Q: What does PBE give for the neutral tellurium self-interstitial (Te_i) in hexagonal WCrTe4 in P-6m2 (supercell size: 24 atoms, reference: pure elements) (remark: doubtful: it includes the strain energy of another functional's geometry)?
A: The defect formation enthalpy ΔHf is 2.62 eV.

Q: What does PBE give for rhombohedral MgZnO2(11-20) surface in R-3m (7.6 Å slab)?
A: The E_surf is 1.72 J m⁻².

Q: What does MACE-MPA-0 (machine-learned potential) give for the (100) surface of LaTe2 in Pma2 (11.3 Å film) (remark: doubtful)?
A: The E_surf is 0.58 J m⁻².

Task: estimate the PBE result for rhombohedral ScAlO3 in R32.
Answer: volume 10.3 A^3/atom
In the lab, ScAlO3 (Pnma) shows a volume of 9.30 Å³/atom (293 K, diffraction).

Q: What does PBEsol give for orthorhombic MgZn3O4(010) surface in Amm2 (3.9 Å slab) (remark: doubtful: the cell's symmetry or starting geometry may have kept it from a lower structure)?
A: The average distance from each atom to its closest neighbor is 1.902 Å, the film thickness (nucleus to nucleus) is 2.712 Å and the separation of the closest pair of atoms is 1.858 Å.

Task: estimate the HSEsol result for a vanadium atom occupying a titanium lattice site in anatase TiO2 in I4_1/amd (+0.75% equibiaxial strain parallel to (001), V doping level 25%).
Answer: calculated E_LUMO − E_HOMO 2.369 eV, total spin magnetic moment of the cell 1 μ_B and largest local magnetic moment (spin contribution) 0.962 μ_B

Q: What does PBE+D3(BJ) give for a 2D sheet of Sn3S3TeSe2 (remark: doubtful)?
A: The valence band maximum below the vacuum level is 6.12 eV.

Task: estimate the r2SCAN result for an indium atom occupying a germanium lattice site (In_Ge) in orthorhombic GeSi7 in Amm2 (substitution level 1/4) (remark: doubtful).
Answer: substitution energy 1.27 eV

Q: What does LDA give for the (001) surface of γ-SnF2 in P41212 (12.4 Å film)?
A: The calculated energy band gap is 3.38 eV.

Task: estimate the PBE result for NbRu2Al in Fm-3m.
Answer: E_form -0.64 eV/atom

Q: What does PET-MAD-S 1.6+D3(BJ) (machine-learned potential) give for the (110) surface of Sc3Al2N5 in I4/mmm (8.7 Å film)?
A: The E_surf is 1.55 J m⁻².

Task: estimate the AM05 result for an indium atom occupying a zinc lattice site (In_Zn) in tetragonal Zn4SnSiO8 in I-4 (substitution level 1/8) (remark: doubtful: it includes the strain energy of another functional's geometry).
Answer: substitution energy 0.83 eV

Task: estimate the PBEsol result for zinc-blende SiGe.
Answer: incompressibility 81 GPa

Q: What does HSE06 give for the neutral phosphorus vacancy (V_P) (next to 1 Ga and 3 In) in trigonal GaIn2P2As in P3m1 (periodic cell with 24 atoms) (remark: doubtful)?
A: The total spin magnetic moment of the cell is 0.500 μ_B and the largest local magnetic moment (spin contribution) is 0.058 μ_B.

Q: What does r2SCAN give for the neutral molybdenum vacancy (V_Mo) (site 1 of 2) in hexagonal Mo3CrN4 in P-6m2 (periodic cell with 32 atoms)?
A: The density of states N(E) averaged over approximately EF ± 0.4 eV is 0.500 states/eV per atom.

Q: What does PBEsol give for hexagonal Ca2Y2CAs2(11-20) surface in P-6m2 (10.4 Å slab)?
A: The average distance from each atom to its closest neighbor is 2.588 Å, the film thickness (nucleus to nucleus) is 8.729 Å and the separation of the closest pair of atoms is 2.236 Å.

Task: estimate the revPBE+D3(BJ) result for a sheet of InSbSeTe2 in R3m (3 layers) (remark: doubtful: the gap is so narrow that the bands may be inverted).
Answer: hole effective mass (harmonic mean over directions) 0.742 m₀

Task: estimate the LDA result for hexagonal TiAl(11-20) surface in P-6m2 (7.2 Å slab).
Answer: vacuum work function 3.59 eV

Task: estimate the PBE result for Zr substituting for Nb (next to 3 C and 3 N) in TaNb2CN2 in P3m1 (1 in 8).
Answer: substitution energy 0.26 eV

Q: What does rigid-ion Morse (force field) give for quartz-type GeO2(0001) surface (5.7 Å slab)?
A: The E_surf is 2.29 J m⁻².

Task: estimate the PBEsol result for the neutral silicon vacancy (V_Si) in cubic MoNiSi in F-43m (supercell size: 24 atoms, reference: pure elements).
Answer: defect formation enthalpy ΔHf 2.65 eV

Q: What does SCAN give for a 2D sheet of W3Se4S2?
A: The valence band maximum below the vacuum level is 5.46 eV.

Q: What does PBEsol give for the (110) surface of TiVC2 in P4/mmm (16.8 Å film)?
A: The density of states N(E) averaged over approximately EF ± 0.2 eV is 0.370 states/eV per atom.

Task: estimate the LDA result for neutral antisite carbon on the silicon sublattice (C_Si) (site 2 of 4) in rhombohedral SnSi4C5 in R3m (periodic cell with 30 atoms).
Answer: calculated widest gap in the density of states around EF 0.401 eV and calculated E_LUMO − E_HOMO 0.401 eV